Simulation summary

When Li3DyPd8Sn4 intermetallic in P4/mmm is calculated with r2SCAN meta-GGA, the volume is 17 Å³/atom.
When ordered Ga0.25Al0.75N in Pm is calculated with the study of doping limits (r²SCAN, against HSE06's band edges), the n-type doping limit below the conduction-band bottom is -0.07 eV, the p-type doping limit above the valence-band top is 0.24 eV and the higher doping limit is 0.24 eV.
We ran HSE06 hybrid DFT on GeRb2Te4Zn in C2/c and found that its computed band gap is 1.2 eV.
We ran HSE06 with spin-orbit coupling where it matters, averaged at 300 K, over all directions on chalcopyrite P2SiZn in I-42d and found that its mean hole mass in HSE06 is 0.47 mₑ. In the lab, it shows a hole mass of 0.4 m_e (300 K, Hall effect).
We ran r2SCAN meta-GGA on the (10-10) face of NO2Zr8 in P-3m1 and found that its work function is 3.2 eV.
We ran r²SCAN+rVV10 on the (0001) surface of geikielite (MgTiO3) in R-3 and found that its ionization energy is 6.0 eV.
We ran RPBE on the (0 0 1) face of As4Cd2Si in Pnma (remark: on (001), C next to Cd, O to As) and found that its barrier to splitting gaseous CO2 in RPBE is 2.228 eV and its transition-state energy for splitting CO2 in RPBE is 2.23 eV.
We ran r2SCAN meta-GGA on chalcopyrite AgInTe2 and found that its energy of formation is -0.4 eV/atom. As measured, it has a formation enthalpy of -115.1 kJ/mol (powder, 298 K, solid-state EMF at 420-489 K).
When ordered CuIn0.5Ga0.5Te2 in I-4 is calculated with HSE06+D3, the net moment is 0.0 μB/atom.
We ran DD-RSH-CAM on BPSi2 in I-42d and found that its computed band gap by DD-RSH-CAM is 0.90 eV.
We ran band alignment in G0W0 (on r²SCAN's bands) on the (010) surface of MgZn2Se3 in Cc (against: ZnSe) and found that its ionisation energy by G0W0 is 7.19 eV, its electron affinity by G0W0 is 3.87 eV, its barrier for electrons from ZnSe by G0W0 is 0.17 eV, its barrier for holes from ZnSe by G0W0 is 0.33 eV and its limiting barrier from ZnSe by G0W0 is 0.17 eV.
We ran r2SCAN meta-GGA on the cobalt cadmium nitride Co3CdN in Pm-3m and found that its computed band gap is 0.0 eV.
We ran r²SCAN+rVV10 on BiSb3Se6 in P21/m and found that its bulk modulus is 30 GPa.
We ran r²SCAN+rVV10 on the (0001) face of ordered HgSe0.75S0.25 in P3_221 and found that its surface energy is 0.4 J/m2.
We ran DD-RSH-CAM with spin-orbit coupling on AlGeO5Y in Pbam and found that its computed band gap is 7.5 eV.
We ran r²SCAN+rVV10 on Pd4AuIn in C2/m and found that its net moment is 0.0 μB/atom.
We ran r2SCAN meta-GGA on Mn2Ni5Ge in P4/mmm and found that its largest atomic moment is 3.72 μB, its magnetisation is 1.32 T, its size of the spin polarisation at Fermi level is 35 % and its lead of parallel spins over the best other order is 56 meV per magnetic atom.
When the thulium aluminum carbide Tm2AlC in P6_3/mmc is calculated with r2SCAN meta-GGA (remark: 4f moments left out; the magnetic order is undecided), the largest atomic moment is 0.05 μB, the magnetisation is 0.03 T and the size of the spin polarisation at Fermi level is 65 %.
We ran r2SCAN meta-GGA on Ge2K2O6Zn in C222_1 and found that its depth of the self-trapped hole's level is 2.19 eV and its hole self-trapping energy is 0.763 eV.
We ran r²SCANh on the bismuth scandium indium sulfide BiSc24In7S48 in R3 and found that its computed band gap is 2.2 eV.
We ran r²SCAN+rVV10 on the hafnium zinc nitride Hf4ZnN2 in R-3m and found that its mean surface energy of the equilibrium shape is 2.15 J/m², its flatness of the equilibrium shape is 1.009, its elongation of the equilibrium shape is 1, its sphericity of the equilibrium shape is 0.91 and its formation energy of a 5 nm particle is -0.966 eV per atom.
When La2O4 in C2/m is calculated with r2SCAN meta-GGA, the depth of the self-trapped hole's level is 2.10 eV and the hole self-trapping energy is 0.96 eV.
We ran r2SCAN meta-GGA on the strontium osmium oxide Sr4Os6O19 in I23 and found that its net moment is 0.0 μB/atom.
We ran a hybrid's calculation of manganese's light (HSE06 ΔSCF on r²SCAN+U's structure, scaled to measurement) on perovskite F3KMg in Pm-3m and found that its energy of Mn²⁺'s emission is 2.145 eV.